Simulation summary

crystal, symmetry, system, lab value, method, remark, result
In2Ga3As5, R3m, -, -, PET-MAD-S 1.6 (machine-learned potential), -, volume 25 Å³/atom
HfSSe3Sn, Pm, -, -, rev-vdW-DF2, doubtful: it includes the strain energy of another functional's geometry, formation energy -0.9 eV/atom
PtS4Se2W2, Cm, -, -, GFN1-xTB (tight binding), doubtful: it relaxed to a cell whose proportions differ from the given one's by over 8%, volume 18 Å³/atom
CaMgGeSe3, P-6, -, -, PBE, -, volume 26 Å³/atom
zinc-blende gallium monoarsenide, F-43m, -2% biaxial strain in the (001) plane, unstrained GaAs (F-43m): highest zone-centre phonon = 268.2 cm⁻¹ (far-infrared ellipsometry), LDA, without LO-TO splitting, highest zone-center phonon frequency 281 cm-1
Cr2MnSb3, P-3m1, -0.5% biaxial strain in the (0001) plane, -, PBEsol, -, lattice constant a 3.945 Å; lattice constant c 16.89 Å; density 7.650 g/cm³; mean distance to the nearest neighbour 2.673 Å; shortest distance from Sb to its first shell of neighbours 2.660 Å; longest distance from Sb to its first shell of neighbours 2.693 Å
WC-type tungsten mononitride, -, -, volume = 10.23 Å³/atom (diffraction), PET-OMAD-S (machine-learned potential), -, volume 10 Å³/atom
B2C2V, Pbam, -, -, PBE, -, net magnetic moment 0.0 μB/atom
GaN6Y5, P-6m2, -, -, PET-OMat-S (machine-learned potential), without LO-TO splitting, highest zone-center phonon frequency 691 cm-1
AsIn2P, P-4m2, -, -, PBE+D3(BJ), -, lowest optical phonon at the zone centre (negative if imaginary) 50.22 cm⁻¹
B2 nickel monoaluminide, Pm-3m, +1.2% uniaxial strain along [001], "unstrained NiAl (CsCl structure, Pm-3m): band gap = 0 eV (metallic, no gap)", PBE, -, calculated band gap 0.0 eV
MnZn5O6, P3m1, -1.5% uniaxial strain along [11-20], -, PET-OMat-S (machine-learned potential), -, "energy relative to the unstrained cell 1.006 meV/atom; uniaxial stress, positive in tension -1.709 GPa"
HfN3Zr2, I4/mmm, -, -, rSCAN, doubtful: it includes the strain energy of another functional's geometry, formation energy -2.0 eV/atom
CdMnZnS3, Imm2, -0.75% biaxial strain in the (001) plane, -, PBE+U, -, calculated band gap 2.2 eV
NiO (nickelous oxide), P4/nmm, -, NiO (Fm-3m): volume = 9.12 Å³/atom (diffraction), LDA, -, volume 10 Å³/atom
CdZnSSe, P3m1, at 4 GPa, -, PET-OMAD-S (machine-learned potential), without LO-TO splitting, highest zone-center phonon frequency 341 cm-1
chalcopyrite LiInTe2, I-42d, -, -, r2SCAN+D3(BJ), -, shear modulus (Hill average) 11.90 GPa; Young's modulus (Hill average) 31.29 GPa; elastic constant C11 36.64 GPa; elastic constant C12 21.33 GPa; elastic constant C13 24.56 GPa
N4Nb3Ta, R-3m, at 4.5 GPa, -, r2SCAN, -, volume 11 Å³/atom
zinc-blende CdTe, F-43m, +0.75% biaxial strain in the (001) plane, -, r2SCAN+D3(BJ), -, "energy relative to the unstrained cell 0.463 meV/atom; mean in-plane stress, positive in tension 0.293 GPa"
LaTa3O9, C2/m, +2% uniaxial strain along [010], -, PBE, -, calculated smallest direct gap 2.490 eV
Al2GaO6Y, R3, -, -, PBEsol, -, mean electron effective mass 0.37 m_e
InN2Y, P4/mmm, at 3 GPa, -, rSCAN, -, volume 13 Å³/atom
F2InLi, P4/mmm, -, -, HSE06@PBE, -, calculated smallest direct gap 1.443 eV
C3Mo2Nb3W, P3m1, -, -, PBEsol, doubtful: it includes the strain energy of another functional's geometry, formation energy -0.4 eV/atom
O2PbZn, P4mm, -, -, LDA, doubtful, hole mass (harmonic mean over directions) 0.823 m_e
hcp yttrium, -, -, -, PBE+SOC, -, density of states within about 0.2 eV of the Fermi level 1.982 states/eV per atom; mean Fermi velocity 2.578 10⁵ m/s
Hf2Se10Zr3, C2/m, -0.75% uniaxial strain along [010], -, PBE, -, longest distance from Hf to its first shell of neighbours 3.014 Å; mean transverse strain 0.428 %
CoCuLa2Sb4, P-4m2, +0.75% biaxial strain in the (001) plane, -, WC, doubtful, largest spin moment on one atom 0.850 μB
AlGa4N6Y, Cm, -, -, SevenNet-l3i5 (machine-learned potential), -, bulk modulus 154 GPa
Nb3AsP2, C2, -, -, PET-OMAD-S (machine-learned potential), -, lowest optical phonon at the zone centre (negative if imaginary) 117.7 cm⁻¹
B3 aluminum monophosphide, -, -, band gap = 2.5 eV (0 K), PBE+D3, -, calculated band gap 1.7 eV
P2PtSn3, P1, -2.4% biaxial strain in the (001) plane, -, PBEsol, -, lattice constant a 5.265 Å; lattice constant b 5.898 Å; lattice constant c 9.077 Å; density 7.699 g/cm³; mean distance to the nearest neighbour 2.472 Å; shortest distance from Sn to its first shell of neighbours 2.507 Å